Computed values

Q: What does PBEsol give for Sn3Ag2Au3Pd4 [P-3m1] (+2.4% biaxial strain in the (11-20) plane)?
A: The density of states within about 0.4 eV of the Fermi energy is 0.401 states/eV per atom, the strain energy per atom is 7.903 meV atom⁻¹ and the mean biaxial stress (tension positive) is 2.978 GPa.

Task: estimate the r2SCAN result for MgIn2HfO6 [P-3m1].
Answer: E_form -2.43 eV/atom

Q: What does PBE give for PtIrSi2 [Pmc21]?
A: The cell volume per atom is 14.9 Å3/atom.

Q: What does rev-vdW-DF2 give for As2IrCoO6 [P4mm]?
A: The ρ is 7.148 g cm⁻³, the mean nearest-neighbor separation is 1.980 angstrom, the cell parameter a is 3.864 angstrom, the unit-cell edge length c is 7.733 angstrom and the mean distance between the arsenic site and the 4 closest atoms is 2.199 angstrom.

Q: What does PBE+D3(BJ) give for SiO2 [P6222] (+1% uniaxial strain along [1-100]) (remark: doubtful)?
A: The hole effective mass (harmonic mean over directions) is 2.458 m₀.

Q: What does PBE give for TiN (+1.5% biaxial strain in the (110) plane) (remark: without LO-TO splitting)?
A: The highest optical phonon frequency at Γ is 497 cm⁻¹.

Q: What does PBEsol give for NiCoCu [I4mm]?
A: The E_form is 0.06 eV/atom.

Task: estimate the PBE result for a two-dimensional crystal of As2Te3.
Answer: E_form 0.00 eV/atom

Q: What does PBEsol give for VFeO3 [R3c] (+3% biaxial strain in the (0001) plane, other dimensions held) (remark: doubtful)?
A: The density of states within about 0.2 eV of the Fermi energy is 0.643 states/eV per atom, the spin polarization near the Fermi level is -100 %, the largest atomic spin magnetic moment is 3.663 μ_B, the strain energy per atom is 24.24 meV atom⁻¹ and the mean biaxial stress (tension positive) is 13.01 GPa.

Q: What does PBEsol+D3(BJ) give for 2H-PbI2 [P-3m1] (-2.4% biaxial strain in the (0001) plane)?
A: The hole effective mass (harmonic mean over directions) is 0.390 m₀, the strain energy per atom is 4.140 meV atom⁻¹ and the mean biaxial stress (tension positive) is -0.737 GPa.

Task: estimate the PBE result for YSc2N3 [Immm] (remark: without LO-TO splitting).
Answer: highest optical phonon frequency at Γ 534 cm⁻¹

Task: estimate the PBE result for C5Si [P3m1] (+0.75% biaxial strain in the (0001) plane).
Answer: calculated lowest direct bandgap 3.224 eV

Task: estimate the PET-OMAD-S (machine-learned potential) result for ReWO6 [Cmmm].
Answer: modulus of rigidity (Hill average) 112.4 GPa, VRH Young's modulus 279.8 GPa, polycrystalline Poisson's ratio ν (Hill average) 0.245, vL (polycrystal) 7.124 km s⁻¹, S-wave velocity of the polycrystalline material 4.142 km s⁻¹ and elastic Debye temperature θD 557.7 K

Q: What does PBE give for Mg2SnGeO6 [R3]?
A: The K0 is 167 GPa.

Q: What does PBEsol give for Zn3PSb [Pmm2] (-1.2% biaxial strain in the (001) plane)?
A: The d_max from Sb to its first coordination shell is 2.719 angstrom and the relative change in the (001) interplanar spacing is 1.209 %.

Task: estimate the MS2 result for Mo2NaO4 [I41/amd] (remark: doubtful: it includes the strain energy of another functional's geometry).
Answer: E_form -1.75 eV/atom

Q: What does RPBE+U give for CrCaCl5 [C2/c] (spins alternating (001) planes)?
A: The magnetization M is 0.00 Bohr magnetons per atom.

Task: estimate the r2SCAN result for GeSi7 [P-43m] (remark: without LO-TO splitting).
Answer: highest optical phonon frequency at Γ 507 cm⁻¹

Q: What does PET-OMat-S (machine-learned potential) give for SbFeNi2O6 [R3] (-1% biaxial strain in the (0001) plane)?
A: The strain energy per atom is 2.288 meV atom⁻¹ and the mean biaxial stress (tension positive) is -3.333 GPa.

Q: What does TPSS give for MoTiC [P3m1] (-0.5% uniaxial strain along [0001])?
A: The density of states within about 0.2 eV of the Fermi energy is 0.580 states/eV per atom and the average electron speed at the Fermi level is 2.108 10⁵ m/s.

Q: What does PET-MAD-S 1.6 (machine-learned potential) give for CoNiSi4 [R-3m] (-2.4% uniaxial strain along [0001])?
A: The cell volume per atom is 12.5 Å3/atom.

Task: estimate the r2SCAN result for CoTiF6 [Fm-3m] (-1.5% biaxial strain in the (001) plane) (remark: not the ground state; doubtful: the cells may be in different spin or electronic states, so their differences needn't come from the stated change).
Answer: strain energy per atom -40.01 meV atom⁻¹

Task: estimate the PBEsol result for Hf4C3N [Cmmm] (-1.5% uniaxial strain along [100]).
Answer: cell volume per atom 11.9 Å3/atom

Q: What does LDA give for GaAl2As3 [I-4m2] (+1% biaxial strain in the (110) plane) (remark: without LO-TO splitting)?
A: The highest optical phonon frequency at Γ is 387 cm⁻¹.

Q: What does PET-MAD-S 1.6 (machine-learned potential) give for SnGeSi6 [R3m] (at 2 GPa)?
A: The wavenumber of the lowest-lying optical phonon at the Brillouin zone centre (negative if imaginary) is 97.11 cm⁻¹.

Q: What does PBE give for a two-dimensional crystal of ZnGeBr6?
A: The VBM depth below vacuum is 6.99 eV.

Task: estimate the PBEsol result for rock salt AlN (+1% uniaxial strain along [111]).
Answer: cell volume per atom 8.4 Å3/atom
In the lab, unstrained AlN (P63mc) shows a volume of 10.43 Å³/atom (diffraction).

Q: What does PBE give for AsTaO4 [Cmmm]?
A: The cell parameter a is 6.805 angstrom, the unit-cell edge length b is 7.010 angstrom, the unit-cell edge length c is 3.135 angstrom, the ρ is 7.103 g cm⁻³ and the mean nearest-neighbor separation is 2.020 angstrom.

Q: What does GLLB-SC give for HfGeSi4N8 [F-43m]?
A: The CBM effective mass is 0.30 m₀.

Q: What does GFN1-xTB (tight binding) give for InAl2BP4 [P3m1] (+1.5% uniaxial strain along [0001], other dimensions held)?
A: The wavenumber of the lowest-lying optical phonon at the Brillouin zone centre (negative if imaginary) is 45.40 cm⁻¹.

Q: What does PET-OMat-S (machine-learned potential) give for Bi3Sr2Cs5 [I4/mmm]?
A: The modulus of rigidity (Hill average) is 6.87 GPa, the VRH Young's modulus is 17.35 GPa, the c11 is 21.89 GPa, the c12 is 8.59 GPa, the c13 is 7.26 GPa and the c33 is 20.26 GPa.

Q: What does PBE give for AlYO3 [R3]?
A: The CBM effective mass is 0.53 m₀.